Calculated properties

LiTiIrSi (F-43m, #216) | PET-OMat-S (machine-learned potential) | mean atomic volume: 13.4 A^3/atom
GeO2 (Cmc21) | r²SCAN+rVV10 | mean atomic volume: 10.7 A^3/atom [experiment: GeO2 (P42/mnm): volume = 9.21 Å³/atom (diffraction)]
NiPtBr6 (R-3, #148) | HSE06 (remark: not the ground state) | maximum local spin moment: 1.634 Bohr magnetons
Sc4Zn3AgSn4 (Imm2, #44) | PBEsol (remark: without LO-TO splitting) | top zone-centre optical mode: 232 cm⁻¹
HfNbSe2Te2 (P-3m1), on the lattice of HfTiSe2Te2 | r²SCAN+rVV10 | near-Fermi-level density of states (DOS, window half-width ≈ 0.2 eV): 0.537 states/eV per atom
SrMn2Bi2 (P-3m1, #164), on the lattice of CaMn2Bi2 | SevenNet-0 (machine-learned potential) | wavenumber of the lowest-lying optical phonon at the Brillouin zone centre (negative if imaginary): 29.07 cm⁻¹
LiBaSb (P-6m2) | AM05 | wavenumber of the lowest-lying optical phonon at the Brillouin zone centre (negative if imaginary): 69.26 cm⁻¹
Cs2V2Br5Cl (Amm2, #38) | r2SCAN (remark: not the ground state) | wavenumber of the lowest-lying optical phonon at the Brillouin zone centre (negative if imaginary): 31.24 cm⁻¹
LiAg4F5 (I4/m, #87) | r2SCAN (remark: without LO-TO splitting) | top zone-centre optical mode: 374 cm⁻¹
CoRh3Fe2Ga2 (Fmmm, #69) | r2SCAN | density ρ: 9.819 g cm⁻³ | nearest-neighbor distance averaged over all atoms: 2.561 Å | lattice parameter a: 5.994 Å | lattice parameter b: 8.309 Å | unit cell dimension c: 8.405 Å | Co–neighbour distance averaged over the 8 closest atoms: 2.571 Å
HfZn5 (Cmmm, #65) | PBEsol | incompressibility: 107 GPa
LiCa2AgF6 (R3) | PET-MAD-S 1.6 (machine-learned potential) | elastic constant C44: 21.85 GPa | Voigt-Reuss-Hill Poisson ratio ν_VRH: 0.358 | v_L (polycrystal): 4.746 km/s | v_t (polycrystal): 2.229 km/s | θ_D from the mean sound velocity: 309.1 K